compound & space group & system & method & remark & calculated VBM–CBM gap [eV] & expt. \\
\hline
HfMg$_2$O$_4$ & Imma, orthorhombic & - & LDA & - & 4.28 & - \\
LuCuF2Cl2 & P4mm & - & PBE & - & 0.65 & - \\
cubic strontium tin oxide & Pm$\bar{3}$m, cubic & - & PBE & doubtful & 1.10 & SrSnO3 (orthorhombic, Pnma): optical gap 3.88 eV (powder, UV-Vis reflectance) \\
Mo$_3$Nb$_2$ & C2/m, monoclinic & +2% uniaxial strain along [100], other dimensions held & r2SCAN+D3(BJ) & - & 0.00 & - \\
BiPb$_2$Hf$_2$Sr$_2$ & Cc, monoclinic & +4.5% shear strain between [001] and [010] & rev-vdW-DF2 & - & 0.00 & - \\
NbTaTe$_4$ & P$\bar{6}$m2, hexagonal & -2% biaxial strain in the (0001) plane & r2SCAN & - & 0.00 & - \\
Mo$_3$NbS$_3$Se$_2$Te$_3$ & Pm, monoclinic & +0.75% uniaxial strain along [100] & LDA & - & 0.00 & - \\
RuPdNi2Ge4 & Pm & +2.25% biaxial strain in the (100) plane, other dimensions held & PBE & - & 0.00 & - \\
ZnCd$_2$S$_3$ & I$\bar{4}$m2, tetragonal & +2% uniaxial strain along [100] & PBEsol & - & 1.19 & - \\
Pd$_2$SrAsP & I4mm, tetragonal & - & PBEsol & - & 0.00 & - \\
beta-gallium monoselenide & - & -2.4% biaxial strain in the (0001) plane & HSE06 & - & 2.04 & unstrained GaSe (P63/mmc): band gap 1.98 eV (295 K, optical absorption) \\
Sn3MoSe8 & P-6m2 & - & HSE06 & - & 0.00 & - \\